{"formula": "MgAgAs-type LuNiSb", "case": "neutral antimony vacancy, pure-element reservoirs, 24-atom supercell", "xc": "PET-OMat-S (machine-learned potential)", "defect formation energy [eV]": 4.49}
{"formula": "Br1 Mo1 P1", "case": "two-dimensional (2D) nanosheet", "xc": "GGA-PBE", "a-axis lattice constant [Å]": 3.261, "mean nearest-neighbor separation [Å]": 2.518, "height difference Δz between the highest and lowest atoms [Å]": 3.418, "average nearest-neighbor distance around Mo (CN = 6) [Å]": 2.544}
{"formula": "Cr1 O8 V3", "sg": "Cmmm", "case": "scandium-on-vanadium substitution (site 2 of 2), on 1 of 6 sublattice sites", "xc": "vdW-DF-cx", "N(E) within ~0.4 eV of E_F [states/eV per atom]": 0.325, "spin polarization around the Fermi energy [%]": 65.89, "M_tot per cell [Bohr magnetons]": 7.994, "largest local spin magnetic moment μ_spin [Bohr magnetons]": 2.175}
{"formula": "ZnSiN2", "sg": "R3m", "case": "(11-20) surface, 6.1 Å film", "xc": "GGA-PBEsol", "electron affinity χ [eV]": 4.25}
{"formula": "bcc Fe", "sg": "Im-3m", "case": "(111) surface, 5.6 Å film", "xc": "GGA-PBEsol", "workfunction [eV]": 4.10, "lab value": "work function = 4.81 eV ((111) face)"}
{"formula": "Ca1 Sb2 Zn2 (11-20)", "sg": "P-3m1", "case": "slab thickness = 9.0 Å", "xc": "GGA-PBEsol", "ionization potential (IP) [eV]": 3.98}
{"formula": "Al5 As3 Ga1 P3", "sg": "P3m1", "case": "neutral phosphorus self-interstitial, 48-site supercell", "xc": "r2SCAN meta-GGA", "remark": "doubtful", "largest local spin magnetic moment μ_spin [Bohr magnetons]": 0.173}
{"formula": "Mg1 O6 Ta2 (001)", "sg": "P42/mnm", "case": "slab thickness = 18.4 Å", "xc": "GGA-PBEsol", "electron affinity χ [eV]": 4.83}
{"formula": "ordered Hf0.4Zr0.2Ti0.4N (010)", "sg": "Imm2", "case": "slab thickness = 6.6 Å", "xc": "DFT-LDA", "workfunction [eV]": 2.61}
{"formula": "S1 Se1 W1", "sg": "P-3m1", "case": "two-dimensional (2D) nanosheet, thickness of 4 layers", "xc": "optB88-vdW", "ionization potential (IP) [eV]": 4.71}
{"formula": "rock-salt BaS", "sg": "Fm-3m", "xc": "GGA-PBEsol", "calculated E_gap [eV]": 1.97, "lab value": "band gap = 3.81 eV (an indirect gap, at an unstated temperature)"}
{"formula": "Ge1 Ru2 Zn1", "sg": "P4/mmm", "xc": "DFT-LDA", "calculated E_gap [eV]": 0.00}
{"formula": "B2 C1 Te1", "case": "two-dimensional (2D) nanosheet", "xc": "GGA-PBE", "remark": "doubtful", "workfunction [eV]": 2.91}
{"formula": "B2 N1 P1", "sg": "R3m", "case": "neutral phosphorus vacancy, pure-element reservoirs, 52-atom supercell", "xc": "SevenNet-l3i5 (machine-learned potential)", "remark": "doubtful: it relaxed to a cell whose proportions differ from the given one's by over 8%", "defect formation energy [eV]": -0.05}
{"formula": "gamma-Ni", "xc": "EAM (force field)", "Voigt–Reuss–Hill shear modulus [GPa]": 86.38, "E_Hill [GPa]": 223.6, "C11 [GPa]": 247.0, "C12 [GPa]": 148.4, "C44 [GPa]": 125.7, "isotropic Poisson ratio (VRH)": 0.294, "lab value": "shear modulus = 76 GPa (electroformed), Young's modulus = 207 GPa (fcc, average), C11 = 250 GPa (298 K), C12 = 150 GPa (fcc, single crystal), C44 = 123.5 GPa (single crystal, 298 K), Poisson's ratio = 0.312 (polycrystal, 293 K, soft)"}
{"formula": "O6 Sn1 Ti2", "sg": "C222", "xc": "SevenNet-l3i5 (machine-learned potential)", "E_form [eV/atom]": -2.45}
{"formula": "FePt2Ni", "sg": "P4/mmm", "case": "(110) surface, 3.8 Å film", "xc": "GGA-PBE", "mean nearest-neighbor separation [Å]": 2.556, "height difference between the highest and lowest nuclei in the film [Å]": 1.900, "shortest interatomic distance d_min [Å]": 2.473}
{"formula": "γ-TiCu", "sg": "P4/nmm", "xc": "r2SCAN meta-GGA", "V/N [Å^3/atom]": 14.1, "lab value": "volume = 14.22 Å³/atom (diffraction)"}
{"formula": "C6 Ge1 Si5", "sg": "P3m1", "case": "neutral hydrogen interstitial, 48-site supercell", "xc": "GGA-PBE", "largest displacement of a host atom [Å]": 0.616}
{"formula": "As1 Br1 Cd2", "sg": "R3m", "case": "copper-on-cadmium substitution (3-fold site), on 1 of 14 sublattice sites", "xc": "DFT-LDA", "a-axis lattice constant [Å]": 4.316, "lattice parameter c [Å]": 21.07, "doped-site bond distance d_avg, averaged over the 3 nearest neighbours [Å]": 2.270, "volume change per atom [%]": -2.679}
{"formula": "rhombohedral BiAlO3", "case": "lead-on-aluminum substitution, on 1 of 8 sublattice sites", "xc": "r2SCAN meta-GGA", "M_tot per cell [Bohr magnetons]": 1, "largest local spin magnetic moment μ_spin [Bohr magnetons]": 0.250}
{"formula": "In2GaP3", "sg": "P3m1", "case": "neutral P vacancy (next to 1 Ga and 3 In), 24-atom cell, from the pure elements", "xc": "MACE-MPA-0 (machine-learned potential)", "defect formation energy [eV]": 1.84}
{"formula": "Cs1 Nb1 O6 W1", "sg": "Imma", "case": "neutral tungsten vacancy, pure-element reservoirs, 36-atom supercell", "xc": "r2SCAN meta-GGA", "remark": "doubtful: it includes the strain energy of another functional's geometry", "defect formation energy [eV]": 19.75}
{"formula": "Ca3 La3 Pb2", "sg": "R-3m", "case": "neutral lead vacancy (site 2 of 2), pure-element reservoirs, 32-atom supercell", "xc": "r2SCAN meta-GGA", "defect formation energy [eV]": 3.58}